First-principles data

Calculations on GdHgGa [No. 194] (uniaxial strain ∥ [1-100]: +1%) with DFT (PBEsol) yield a net magnetic moment of 2.47 μB/atom.

Calculations on TiMoFe2As4 [No. 6] (in the unit cell of CrMoFe2As4) with r2SCAN meta-GGA yield a net magnetic moment of 0.68 μB/atom.

With DFT (PBEsol), we obtain for Co2Ag2Ir3 [No. 8] a net magnetic moment of 0.57 μB/atom.

With DFT-LDA, we obtain for MnCo2Ni5 [No. 65] a net magnetic moment of 1.08 μB/atom.

Calculations on PdCo2Pt5Ni2 [No. 10] (uniaxial strain ∥ [100]: -1%) with DFT (PBEsol) yield a net magnetic moment of 0.70 μB/atom.

Calculations on C6H8Cl6Cu2N4 [No. 2] with r²SCAN+D4 (remark: not the ground state) yield a net magnetic moment of 0.08 μB/atom.

Calculations on a two-dimensional (2D) nanosheet of CrTe2 with DFT (PBEsol) yield a net magnetic moment of 0.78 μB/atom.

With LDA+U, we obtain for NiTa2Cl12 [No. 2] a net magnetic moment of 0.13 μB/atom.

Calculations on NpBr4 [No. 141] ((100) biaxial strain, ε = +2.25%) with optB86b-vdW+U+SOC yield a net magnetic moment of 0.41 μB/atom.

Calculations on PdNi12Ag3 [P4/mmm] with HSE06 hybrid DFT (remark: doubtful: the cells may be in different spin or electronic states, so their differences needn't come from the stated change) yield a net magnetic moment of 0.61 μB/atom.

Calculations on Fe2Ga2Te5 [P-3m1] with BEEF-vdW (remark: not the ground state; doubtful: the cell isn't fully relaxed) yield a net magnetic moment of 0.62 μB/atom.

Calculations on TaFeTe2 [No. 156] (two-up, one-down spin sequence) with MVS yield a net magnetic moment of 0.13 μB/atom.

Calculations on Sr2CuSb2O8 [C2/m] (on the lattice of Sr2CuP2O8) with rSCAN yield a net magnetic moment of 0.08 μB/atom.

Calculations on LaFeO3 [No. 167] with HSEsol yield a net magnetic moment of 1.00 μB/atom. When LaFeO3 (orthorhombic perovskite, Pnma) is measured, the saturation moment per atom is 0.0088 μB (single crystal, in a saturating field, weak ferromagnetic moment of canted antiferromagnet).

With rVV10, we obtain for HfVS2Se2 [No. 164] a net magnetic moment of 0.17 μB/atom.

Calculations on MnCo2Ge [Fm-3m] with HSE06 hybrid DFT yield a net magnetic moment of 1.33 μB/atom. In the lab, it shows a saturation moment per atom of 1.25 μB (polycrystal, 4.2 K, magnetisation at 70 kOe).

With r2SCAN meta-GGA, we obtain for Rh2CoPb [No. 139] (remark: doubtful: it relaxed to a cell whose proportions differ from the given one's by over 8%) a net magnetic moment of 0.62 μB/atom.

Calculations on ZrV2CrC4 [No. 160] with r2SCAN meta-GGA yield a net magnetic moment of 0.26 μB/atom.

Calculations on USn [No. 141] with optB86b-vdW yield a net magnetic moment of 1.23 μB/atom.

Calculations on Fe2CoNi [P4/mmm] with DFT (PBEsol) yield a net magnetic moment of 1.93 μB/atom.

Calculations on MnFeO2F2 [No. 26] with PBE+U yield a net magnetic moment of 0.17 μB/atom.

Calculations on TaCoNi2Al4 [P4/mmm] with r2SCAN meta-GGA yield a net magnetic moment of 0.16 μB/atom.

With HSE06+D3(BJ), we obtain for H2VO3 [No. 15] (antiferromagnetic order between adjacent (001) planes) a net magnetic moment of 0.00 μB/atom.

Calculations on TaMnIrNi [No. 47] with DFT (PBEsol) yield a net magnetic moment of 0.45 μB/atom.

Calculations on MnCd2 [No. 123] with DFT (PBEsol) (remark: not the ground state) yield a net magnetic moment of 1.14 μB/atom.

With MVS, we obtain for L10 NiMn (in the unit cell of RuMn) a net magnetic moment of 0.00 μB/atom.

With revTPSS, we obtain for Sr3NiSb2O9 [No. 164] a net magnetic moment of 0.13 μB/atom.

With DFT (PBEsol), we obtain for CoNi2Cu3Al6 [No. 6] ((001) biaxial strain, ε = +3%) a net magnetic moment of 0.00 μB/atom.

With HSE06 hybrid DFT, we obtain for C38-type MnAlGe a net magnetic moment of 1.19 μB/atom. Experiment gives MnAlGe (P4/nmm) a saturation moment per atom of 0.567 μB (Cu2Sb type, spontaneous moment).

With r2SCAN meta-GGA, we obtain for HfMn2AsP [No. 129] a net magnetic moment of 0.60 μB/atom.

With DFT-LDA, we obtain for Mn2CoMg [No. 216] (remark: doubtful) a net magnetic moment of 0.27 μB/atom.

With WC, we obtain for Sc4CoZnAlGa [R3m] a net magnetic moment of 0.08 μB/atom.